DFT results

According to HSE, CaCdLaAg (P4mm) has a D(E) averaged from about 0.2 eV below to about 0.2 eV above E<sub>F</sub> of 0.535 states/eV per atom, a Fermi-surface average of v<sub>F</sub> of 4.587 10⁵ m/s, a G<sub>Hill</sub> of 18.43 GPa, a polycrystalline Young's modulus (Hill) of 47.49 GPa, a single-crystal elastic constant C11 of 50.44 GPa and a single-crystal elastic constant C12 of 30.98 GPa.
At the HSE level, AgCuZnSiSe4 (I-4) (+1% biaxial strain in the (100) plane) (remark: without LO-TO splitting) shows a maximum zone-center phonon frequency (no LO-TO splitting) of 414 cm^-1.
At the MS0 level, NaSbSe<sub>2</sub> (R-3m) ((11-20) biaxial strain, ε = -1.5%) shows a mean atomic volume of 25.2 Å3/atom.
According to rVV10, KTaO3 (Pm-3m) has a calculated E<sub>g</sub> (direct) of 2.816 eV. Experimentally, KTaO3 (Pm-3m) has a smallest direct gap of 4.35 eV (single crystal, spectroscopic ellipsometry).
According to r²SCAN, Cu<sub>2</sub>HgSnSTe<sub>3</sub> (Cm) (at a pressure of 3 GPa) has a frequency of the lowest Γ-point optical mode (negative values denote imaginary frequencies) of 32.51 cm^-1.
According to SevenNet-l3i5 (machine-learned potential), In2TaAlB8 (P6/mmm) has an E<sub>form</sub> of -0.01 eV atom⁻¹.
According to GGA-PBEsol, SrCa2Ga (P4mm) has a compression modulus of 23 GPa.
At the rev-vdW-DF2 level, BaAl<sub>2</sub>Sn<sub>2</sub> (I4/mmm) shows a mean atomic volume of 28.9 Å3/atom.
According to BEEF-vdW, MgZn<sub>3</sub>S<sub>2</sub>Se<sub>2</sub> (R3m) (-1% strain applied along the [0001] axis) has an elastic strain energy of 0.711 meV per atom and a uniaxial tensile stress (negative in compression) of -0.922 GPa.
At the GGA-PBEsol level, KHClI (Pm) (at 2 GPa) shows a low-frequency dielectric constant of 10.4.
According to GGA-PBEsol, BaSrIn<sub>4</sub>O<sub>8</sub> (P-31m) has a mean atomic volume of 17.4 Å3/atom.
According to GGA-PBEsol, FeNiCu2 (I-4m2) has a compression modulus of 189 GPa.
According to HSEsol, In<sub>2</sub>GaAsSb<sub>2</sub> (P3m1) ((0001) biaxial strain, ε = +0.75%) has a calculated E<sub>gap</sub> of 0.00 eV.
According to DFT-LDA, Al<sub>4</sub>N<sub>3</sub>P (Cm) (remark: without LO-TO splitting) has a maximum zone-center phonon frequency (no LO-TO splitting) of 658 cm^-1.
According to SCAN+rVV10, TiNiCuAl (F-43m) (-0.5% biaxial strain in the (001) plane) has a D(E) averaged from about 0.2 eV below to about 0.2 eV above E<sub>F</sub> of 0.476 states/eV per atom, a Fermi-surface average of v<sub>F</sub> of 3.449 10⁵ m/s, an elastic strain energy of 0.406 meV per atom and a mean biaxial stress (tension positive) of -0.904 GPa.
According to GGA-PBEsol, Hf<sub>3</sub>Rh<sub>6</sub>ZnGa<sub>2</sub> (Immm) has an E<sub>form</sub> of -0.87 eV atom⁻¹.